Simulation summary

crystal & space group & system & method & remark & result & experiment \\
\hline
GaGe$_{2}$SbS$_{5}$ & - & sheet, using the ScGe$_{2}$SbS$_{5}$ cell parameters & AM05 & - & effective mass of electrons 0.18 mₑ & - \\
NaLiSe & F-43m & -2.25% biaxial strain in the (001) plane & PBE & - & effective mass of electrons 0.26 mₑ & - \\
NaHNb$_{2}$O$_{6}$ & R3 & - & SevenNet-l3i5 (machine-learned potential) & - & E$_{f}$ -2.04 eV per atom & - \\
SbFeCTe & Pmn2$_{1}$ & using the RuFeCTe cell parameters & PBEsol & - & net spin moment 0.00 μ_B/atom & - \\
Mg$_{2}$PdZn & P4/mmm & -0.5% axial strain in the [001] direction & revTPSS & - & DOS within ~0.2 eV of E$_{F}$ 0.296 states/eV per atom & - \\
GeO & Cmc2$_{1}$ & - & rev-vdW-DF2 & - & E$_{f}$ -1.16 eV per atom & GeO (phase not stated): formation enthalpy = -262 kJ/mol (298 K) \\
AgCuSn$_{2}$ & Pnnm & - & WC & without LO-TO splitting & maximum zone-center phonon frequency (no LO-TO splitting) 231 cm^-1 & - \\
BiMn$_{2}$VO$_{7}$ & Cm & (001)-plane biaxial strain: +2% & PBE & - & largest single-site spin moment (m$_{max}$) 3.620 μB; E$_{strain}$ 6.688 meV/atom; ⟨σ$_{∥}$⟩ (tension positive) 4.395 GPa & - \\
NaVO$_{2}$ & C2/m & (100)-plane biaxial strain: +2.4% & PBEsol & - & maximum first-shell bond length around sodium 2.384 Å; out-of-plane strain normal to (100) -1.880 % & - \\
YAlN$_{2}$ & R$\bar{3}$m & - & PET-OMat-S (machine-learned potential) & - & modulus of rigidity (Hill average) 80.27 GPa; Young's modulus (Voigt–Reuss–Hill average) 209.2 GPa; elastic constant C$_{11}$ 311.7 GPa; elastic constant C$_{12}$ 128.0 GPa; elastic constant C$_{13}$ 82.79 GPa; elastic constant C$_{33}$ 386.8 GPa & - \\
cubic TiO$_{2}$ & Fm$\bar{3}$m & - & SCAN & - & atomic volume 9.2 A^3/atom & TiO2 (P42/mnm): volume = 10.41 Å³/atom (diffraction) \\
Y$_{2}$CoGa$_{8}$ & P4/mmm & - & LDA & - & DOS within ~0.4 eV of E$_{F}$ 0.331 states/eV per atom & - \\
Co3Sn2S2 & R-3m & spins ferromagnetic & PBE & - & atomic volume 15.8 A^3/atom & Co3Sn2S2 (R-3m): volume = 15.54 Å³/atom (diffraction) \\
zincblende Si$_{0.5}$Ge$_{0.5}$ & - & - & PBEsol & - & modulus of rigidity (Hill average) 56.32 GPa; Young's modulus (Voigt–Reuss–Hill average) 137.4 GPa; energy relative to the I$\bar{4}$m2 phase 9.70 meV/atom; ν (Hill average) 0.220; estimated Vickers hardness (empirical correlation) 8.504 GPa & - \\
4H-ZnS & - & - & PBE & - & E$_{f}$ -0.81 eV per atom & ZnS (sphalerite, F-43m): formation enthalpy = -202.9 kJ/mol, or -1.051 eV/atom (298 K) \\
TiWCN & Cm & - & PET-MAD-S 1.6 (machine-learned potential) & - & incompressibility 258 GPa & - \\
Ga6AlSb7 & Imm2 & at 6 GPa & LDA & - & directionally averaged hole effective mass (harmonic mean) 0.109 mₑ & - \\
HfZrGe2O8 & Pmmm & +2% biaxial strain in the (001) plane & PBE & - & directionally averaged hole effective mass (harmonic mean) 2.134 mₑ; E$_{strain}$ 14.07 meV/atom; ⟨σ$_{∥}$⟩ (tension positive) 9.360 GPa & - \\
CsCl-type AgMg & - & - & r²SCAN & doubtful & average nearest-neighbour interatomic distance 2.855 Å & - \\
SnCd$_{2}$Se$_{2}$Te & P3m1 & at p = 1.5 GPa & LDA & - & DOS within ~0.2 eV of E$_{F}$ 0.136 states/eV per atom & - \\
KLaTi2O6 & P4/mmm & - & LDA & - & E$_{f}$ -3.50 eV per atom & - \\
cubic WO$_{3}$ & - & - & PBE & - & incompressibility 232 GPa & WO3 (P21/c): bulk modulus = 27 GPa \\
YZrRh4 & F-43m & at 15 GPa & LDA & - & DOS within ~0.2 eV of E$_{F}$ 0.646 states/eV per atom & - \\
Mn$_{15}$Co & Pm$\bar{3}$m & - & PET-OMat-S (machine-learned potential) & - & elastic constant C$_{11}$ 137.4 GPa; elastic constant C$_{12}$ 138.8 GPa; elastic constant C$_{44}$ 115.3 GPa & - \\
MgCl$_{2}$ & Pnnm & - & r²SCAN & - & atomic volume 21.5 A^3/atom & MgCl2 (P-3m1): volume = 22.68 Å³/atom (diffraction) \\
ScInGa$_{2}$O$_{6}$ & P$\bar{3}$m1 & (0001)-plane biaxial strain: +2% & PBEsol & - & unit-cell edge length a 3.377 Å; unit-cell edge length c 11.64 Å; density ρ 5.709 g/cm^3; average nearest-neighbour interatomic distance 1.983 Å; shortest O–neighbor distance in the first coordination shell 1.918 Å; maximum first-shell bond length around oxygen 2.204 Å & - \\
GeSiO4 & C2 & +4.5% biaxial strain in the (001) plane & PBE & - & E$_{strain}$ 13.54 meV/atom; ⟨σ$_{∥}$⟩ (tension positive) 3.046 GPa & - \\
ZrNb$_{2}$PdSi$_{4}$ & Pm & - & PET-OMAD-S (machine-learned potential) & - & E$_{f}$ -0.63 eV per atom & - \\
Ti$_{3}$V$_{2}$Ge$_{3}$ & P6$_{3}$/mcm & -1.6% axial strain in the [0001] direction & LDA (VWN) & - & DOS within ~0.4 eV of E$_{F}$ 0.748 states/eV per atom & - \\
CaF2-type NiSi$_{2}$ & - & +2.4% axial strain in the [001] direction & MACE-MPA-0 (machine-learned potential) & - & atomic volume 13.5 A^3/atom & unstrained NiSi2 (Fm-3m): volume = 13.17 Å³/atom (diffraction) \\
WMoN2 & P-3m1 & +1% uniaxial strain along [0001] & rSCAN & - & computed bandgap energy 0.00 eV & - \\
Mo$_{6}$Co$_{7}$ mu phase & - & (0001)-plane biaxial strain: -0.8% & PBEsol & - & net spin moment 0.12 μ_B/atom & - \\